Simulation summary

compound & space group & case & method & remark & result & experimental value \\
\hline
rock-salt ScN(001) & Fm-3m & thickness t = 13.5 Å & PBEsol & - & surface energy 1.46 J/m² & - \\
cubic ZrC & - & - & PBEsol & - & lattice constant a 4.671 Å; density 6.728 g/cm³; mean distance to the nearest neighbour 2.336 Å; mean distance from C to its 6 nearest neighbours 2.336 Å & a = 4.68 Å (fcc), density 6.46 g/cm³ (fcc) \\
NbC & - & (001) film, approx. thickness 11 Å, V instead of the outermost Nb & PBE & - & mean distance to the nearest neighbour 2.110 Å; height between the outermost atoms 8.840 Å; distance from a replaced site to the nearest atom of the rest of the film 1.977 Å & - \\
monoclinic FePTe3 & C2/m & sheet, 2-layer-thick film & PBEsol & doubtful & work function 4.67 eV & - \\
monoclinic ZrTiSiGe(010) & P21/m & thickness t = 5.6 Å & PBE & - & work function 3.59 eV & - \\
monoclinic In6Se5S & Cm & sheet, 2-layer-thick film & SevenNet-l3i5+D3(BJ) (machine-learned potential) & - & cleavage energy 0.28 J/m² & - \\
tetragonal AlGaN2 & P4/mmm & - & HSE06 & doubtful: it includes the strain energy of another functional's geometry & energy of mixing from AlN and GaN in the Fm-3m structure 37.36 meV/atom & - \\
tetragonal AgTcO4 & I41/a & neutral silver vacancy (V_Ag), 24-atom simulation cell & LDA & - & mean outward shift of the defect site's first shell of neighbours 0.060 Å; largest shift of a host atom 0.085 Å & - \\
marcasite FeS2 & Pnnm & neutral sulfur vacancy (V_S), Fe-rich limit, 24-atom supercell & PET-OMat-S (machine-learned potential) & - & formation energy 1.81 eV & - \\
rhombohedral MgZnScAl3O8 & R3m & - & PBEsol & - & formation energy -2.95 eV per atom & - \\
monoclinic La2SO6(001) & C2/c & thickness t = 15.9 Å & PBEsol & - & surface energy 0.79 J/m² & - \\
rhombohedral ZnCdTe2 & R3m & - & PBE0@PBE & - & calculated widest gap near the Fermi level 2.002 eV; calculated gap between filled and empty levels 2.002 eV & - \\
rhombohedral AgBiPI(11-20) & R3m & thickness t = 8.1 Å & PBE & doubtful: it includes the strain energy of another functional's geometry & surface energy 0.10 J/m² & - \\
rhombohedral Bi2Te3 & R-3m & sheet, 1 monolayer & PBE+D3 & - & calculated band gap 0.97 eV & Bi2Te3 (R-3m): band gap 0.1 eV (film, 2 layers, Scanning tunnelling spectroscopy) \\
Tl2VCS & P-6m2 & - & LDA & - & lattice constant a 3.422 Å; lattice constant c 9.236 Å; density 8.933 g/cm³; mean distance to the nearest neighbour 2.422 Å; shortest distance between two atoms 1.976 Å & - \\
rhombohedral Al2InGaO6 & R3 & - & MACE-MPA-0 (machine-learned potential) & - & shear modulus (Hill average) 98.38 GPa; Young's modulus (Hill average) 252.1 GPa; elastic constant C11 364.5 GPa; elastic constant C12 155.0 GPa; elastic constant C13 102.9 GPa; elastic constant C33 297.4 GPa & - \\